DFT results

We ran PET-MAD-S 1.6 (machine-learned potential) on cubic barium titanate (Pm-3m) (shear strain of +2.25% between the [001] and [110] directions) and found that its energy relative to the unstrained cell is 2.582 meV/atom and its shear stress is 2.857 GPa.
We ran GGA-PBEsol on rhombohedral GaInPSb (R3m) (uniaxial strain ∥ [0001]: +1.6%, transverse dimensions constant) (remark: without LO-TO splitting) and found that its highest zone-center phonon is 320 cm-1.
When rhombohedral sodium niobate (R3m) is calculated with GGA-PBEsol, the electron effective mass is 0.79 m_e.
We ran PBE+D3 on orthorhombic bromine trifluoride (Cmc21) (under biaxial strain of +0.5% in the (001) plane) and found that its hole mass (harmonic mean over directions) is 2.116 m_e.
When MnVN2Br2 (P-6m2) (+1.5% biaxial strain in the (0001) plane, other dimensions held) is calculated with rev-vdW-DF2, the density of states within about 0.2 eV of the Fermi level is 0.486 states/eV per atom, the spin polarisation near the Fermi level is 33.51 %, the largest spin moment on one atom is 4.228 μB, the energy relative to the unstrained cell is 4.756 meV/atom and the mean in-plane stress, positive in tension is 2.873 GPa.
When tetragonal Zn2STe (P-4m2) (under biaxial strain of -1% in the (001) plane) is calculated with GW (G₀W₀@PBE), the calculated band gap is 1.55 eV. Measurements on unstrained ZnS0.5Te0.5 (alloy) find a band gap of 2.36 eV.
When orthorhombic B2NP (Cmm2) is calculated with GFN1-xTB (tight binding), the electron effective mass is 0.79 m_e.
When orthorhombic Ti2SiGe (Pmma) (under biaxial strain of +1% in the (010) plane) is calculated with GGA-PBEsol, the volume is 17.0 Å³/atom.
We ran GGA-PBEsol on RbB3C5 (Amm2) and found that its volume is 14.9 Å³/atom.
When an isolated sheet of PtZrTiS6 (isotropic in-plane strain of +3%) is calculated with RPBE, the electron effective mass is 1.17 m_e.
When SnSi4C5 (P3m1) is calculated with GFN1-xTB (tight binding), the electron effective mass is 0.59 m_e.
When monoclinic NiAgCu2 (P2/m) is calculated with EAM (force field), the bulk modulus is 114 GPa.
We ran GGA-PBEsol on orthorhombic iron oxyfluoride (Pmn21) (under biaxial strain of -2.4% in the (001) plane) and found that its magnetic moment is 0.00 μB/atom.
We ran r²SCAN on trigonal SnSi5Ge6 (P3m1) (under biaxial strain of -3% in the (0001) plane) and found that its strain normal to the (0001) plane is 1.096 %.
When MnCrAl2 (Fm-3m) is calculated with GGA-PBE, the density of states within about 0.2 eV of the Fermi level is 0.535 states/eV per atom, the mean Fermi velocity is 3.840 10⁵ m/s, the spin polarisation near the Fermi level is -57.15 % and the largest spin moment on one atom is 2.174 μB.
When CsCl-type TiFe is calculated with GGA-PBEsol, the volume is 12.5 Å³/atom. When it is measured, the volume is 13.18 Å³/atom (diffraction).